DFT results

Calculations on ditantalum boride (I4/mcm) with DFT (r2SCAN) yield a volume of 13.6 Å³ per atom. In experiments on Ta2B (I4/mcm), the volume is 13.56 Å³/atom (diffraction).

With r2SCAN, against HSE06's band edges, we obtain for an aluminum-for-zinc substitution in ZnBe4S5 (P2_1) a defect's donor level, below the conduction-band bottom of 0.92 eV, a defect's acceptor level, above the valence-band top of 3.90 eV and a defect's deepest level, from the nearer band edge of 0.92 eV.

With DFT (r2SCAN), we obtain for YBi3Mg10O16 (P1) a bulk modulus of 100 GPa.

Calculations on a (130)-oriented Gd3SiON3H2 surface (Cmc2_1) with DFT (r2SCAN) yield a surface energy of 1.05 J/m².

With hybrid DFT (HSE06), we obtain for Rb2CaH2F2 (I4/mmm) a calculated least direct gap of 5.15 eV.

Calculations on a (010)-oriented Ti7In2Ga2B8 surface (Pmn2_1) with DFT (r2SCAN) yield a surface energy of 0.68 J/m².

With DFT (r2SCAN), we obtain for Ca9Ru2O9 (I4/mmm) (remark: the magnetic order is undecided) a net moment of 0.09 μB per atom.

With DFT (r2SCAN), we obtain for Y2BiN (P4/nmm) an energy of formation of -1.50 eV per atom.

Calculations on Tl2CuVSe4 (C2) with r2SCAN+rVV10 yield a shear modulus of 9 GPa and a Young's modulus of 25 GPa.

With DFT (r2SCAN), we obtain for PbSi9O20 (I-4) a density of 2.79 g/cm³, an energy above competing phases of 57 meV/atom and a cohesive energy of 6.15 eV/atom.

Calculations on Li3AlGeSe5 (Pna2_1) with the study of doping limits (r2SCAN, against HSE06's band edges) yield a p-type doping limit above the valence-band top of 0.72 eV, a n-type doping limit below the conduction-band bottom of 0.80 eV and a lower doping limit of 0.72 eV.

With DFT (r2SCAN), we obtain for Zr2ON2 (Fddd) a volume of 14.0 Å³ per atom.

With DD-RSH-CAM, we obtain for BaAlGeN3 (Pmc21) a calculated band gap by DD-RSH-CAM of 3.89 eV.

Calculations on CuGe10SbTe12 (P-3m1) with r2SCAN+D4 yield a net moment of 0.00 μB per atom.

Calculations on Mg6VO8 (I4/mmm) with r2SCAN+U yield a largest atomic moment of 0.78 μB, a magnetisation of 0.00 T and a lead of parallel spins over the best other order of -1 meV per magnetic atom.

With DFT (r2SCAN), we obtain for SrY2Zr6N9 (C2/m) a bulk modulus of 216 GPa.

With DFT (r2SCAN), we obtain for CuBeTe2 (R3m) a resistivity times mean free path of 21.0 10⁻¹⁶ Ω m², a resistivity times mean free path, along the best axis of 17.9 10⁻¹⁶ Ω m², a resistivity times mean free path, along the worst axis of 32.2 10⁻¹⁶ Ω m² and a spin polarisation of the current, negative for the minority spin of 0.00 %.

With DFT (r2SCAN), we obtain for the (10-12) surface of Ti2BP (P63/mmc) a work function of 4.25 eV.

Calculations on GaSiO3 (P-31m) with hybrid DFT (HSE06) yield a calculated band gap of 5.44 eV.

Calculations on Pd2PtBi2Sb (P63/mmc) with r2SCAN+rVV10 yield a volume of 21.8 Å³ per atom.

Calculations on the (10-10) surface of AgPb3SiSe4Br3 (P63) with DFT (r2SCAN) yield an ionization potential of 6.14 eV.

With r2SCAN+rVV10, we obtain for CsAg2Zn2AsTe2 (P-4m2) a volume of 26.6 Å³ per atom.

Calculations on a neutral vacant oxygen site in Lu3HfV4O12 (P2_1/m) (O-rich regime) with DFT (r2SCAN) yield a defect formation energy of 6.02 eV.

With the study of adsorption in the RPA (on RPBE's orbitals and r2SCAN+rVV10's structures), we obtain for a (01-12)-oriented Mg4HfTi3N8 surface (R-3m) (sites: 2) an adsorption energy of CO in the RPA of -0.24 eV and an energy of CO on one atom less that at its best other site, in the RPA of -0.34 eV.